Calculated properties

formula  space group  system  expt.  functional  remark  result
Ge2N4Si  #160  Al at the Si position (6-fold site), site fraction 1/4  -  DFT-LDA  doubtful: it includes the strain energy of another functional's geometry  ΔE_sub 1.14 eV
α-tin(II) selenide  -  2D form, 2 layers thick  SnSe (orthorhombic (GeS-type, Pnma)): electron affinity 4.03 eV ((100) face, photoemission plus optical absorption)  r2SCAN+rVV10  -  EA 3.51 eV